Simulation summary

We ran WC on a CuPt-ordered Ga2PAs(11-20) slab (5.9-Å-thick slab) and found that its calculated bandgap energy is 0.26 eV. Experimentally, bulk Ga2PAs (alloy, F-43m) has a band gap of 2.0 eV (300 K).

When Bi1 P1 Sb2 Sr2 (space group Imma, #74) is calculated with DFT-HSE06, the calculated bandgap energy is 0.00 eV.

When Au1 Cu1 In4 (space group I422, #97) is calculated with DFT-PBE, the calculated bandgap energy is 0.00 eV.

When a 2D sheet of S1 Se5 Sn2 Zr1 is calculated with WC, the calculated bandgap energy is 0.38 eV.

We ran DFT-PBE on a 2D sheet of Mo1 S4 W1 (remark: doubtful: the gap is so narrow that the bands may be crossed or inverted) and found that its calculated bandgap energy is 0.03 eV.

When the (11-20) surface of AlH3 (space group R-3c) (11.2 Å film) is calculated with PBE0@PBE, the calculated bandgap energy is 3.48 eV. As measured, bulk AlH3 (R-3c) has an optical gap of 3.72 eV (powder, UV-vis diffuse reflectance absorption edge).

When the (0 0 1) facet of rutile (TiO2) (5.9-Å-thick slab) is calculated with HSEsol, the calculated bandgap energy is 4.21 eV. As measured, bulk TiO2 (rutile, P42/mnm) has a band gap of 3.0 eV (bulk).

When In1 N2 Sc1 (space group P-4m2, #115) is calculated with PBE+D2, the calculated bandgap energy is 1.22 eV.

When the (10-10) surface of wurtzite CdO (space group P63mc) (15.7 Å film) is calculated with DFT-HSE06, the calculated bandgap energy is 1.18 eV. Measurements on bulk CdO (Fm-3m) find an optical gap of 2.3 eV.

We ran GLLB-SC on the (100) surface of ZrO2 (space group P42/nmc) (3.6 Å film) and found that its calculated bandgap energy is 6.53 eV. When bulk ZrO2 (tetragonal, P42/nmc) is measured, the band gap is 5.8 eV.

We ran HSE06@PBE on a Hf1 O4 Zr1(1 0 0) slab (space group Pmmn, #59) (7.2-Å-thick slab) and found that its calculated bandgap energy is 5.48 eV.

We ran PBE0@PBE on C14 Ge1 Si1 (space group Imm2, #44) and found that its calculated bandgap energy is 3.17 eV.

When a sheet of PtS2 (space group P-3m1) (4 layers) is calculated with DFT-HSE06, the calculated bandgap energy is 0.90 eV. Measurements on PtS2 (1T layered, P-3m1) find a band gap of 1.03 eV (few layers, film, 3.8 nm, 77 K, STS).

We ran DFT-HSE06 on Ag2ZnSnO4 (space group C2/m) and found that its calculated bandgap energy is 1.51 eV.

We ran HSE06@PBE on a β-Ga2O3(1 0 0) slab (space group C2/m, #12) (17.9-Å-thick slab) and found that its calculated bandgap energy is 3.96 eV. When bulk Ga2O3 (β, C2/m) is measured, the optical gap is 4.7 eV (single crystal, (100) face, UV transmission).

We ran DFT-HSE06 on Ge2 Sb2 Se5 (space group Cm, #8) and found that its calculated bandgap energy is 0.15 eV.

We ran DFT-r2SCAN on the (100) surface of ThSb2 (space group P4/nmm) (4.4 Å film) and found that its calculated bandgap energy is 0.00 eV.

We ran revPBE on TiSi2O6 (space group C2) and found that its calculated bandgap energy is 4.07 eV.

We ran DFT-r2SCAN on CuAu-ordered AlGaN2 and found that its calculated bandgap energy is 3.36 eV.

When the (010) surface of TiIrSi2 (space group Pmc21) (9.3 Å film) is calculated with r2SCAN+rVV10, the calculated bandgap energy is 0.00 eV.

We ran DFT-r2SCAN on a 2D sheet of As1 Cr2 P1 S8 and found that its calculated bandgap energy is 0.89 eV.

We ran DFT-PBEsol on a thin (11-20)-oriented layer of Al1 B1 N2 (≈8-Å-thick layer, film plane {110} in the underlying cubic frame, outermost Al exchanged for As) and found that its calculated bandgap energy is 2.55 eV.

When Cd2 Se1 Te1 (space group R3m, #160) is calculated with DFT (LDA), the calculated bandgap energy is 0.00 eV.

When a thin (010)-oriented layer of O5 V2 (approx. thickness 12 Å, Se instead of the outermost O) is calculated with DFT-PBEsol, the calculated bandgap energy is 0.78 eV.

When a B2 KCl(1 1 0) slab (space group Pm-3m, #221) (10.9-Å-thick slab) is calculated with PBE+D4, the calculated bandgap energy is 4.23 eV. Experiment gives bulk KCl (Fm-3m) a band gap of 8.5 eV.

When a 2D sheet of Bi1 Sb3 Se2 Te4 (space group Cm, #8) (1L) is calculated with r2SCAN+D3(BJ), the calculated bandgap energy is 0.93 eV.

When the (100) surface of PtCu2 (space group C2/m) (4.0 Å film) is calculated with DFT-PBEsol, the calculated bandgap energy is 0.00 eV.

We ran DFT-PBEsol on an Al1 Ca1 In1 O4(11-20) slab (space group R3m, #160) (8.5-Å-thick slab) and found that its calculated bandgap energy is 1.97 eV.

When a 2D sheet of Ga2 S1 Se1 (space group P-3m1, #164) (1L) is calculated with HSE06@PBE, the calculated bandgap energy is 3.14 eV.

When KYS2 (space group R-3m) is calculated with HSE06@PBE, the calculated bandgap energy is 3.43 eV. Measurements on KYS2 (R-3m) find a band gap of 4.01 eV (doped, band edge in photoluminescence excitation).

We ran DFT-PBE on As2 Pd2 Sr1 (space group I4/mmm, #139) and found that its calculated bandgap energy is 0.00 eV. Experiment gives it a band gap of 0 eV (ThCr2Si2 type, collapsed tetragonal, a metal, no gap).

When Hf5ZrSi2O16 (space group I-4m2) is calculated with HSE06@PBE, the calculated bandgap energy is 6.03 eV.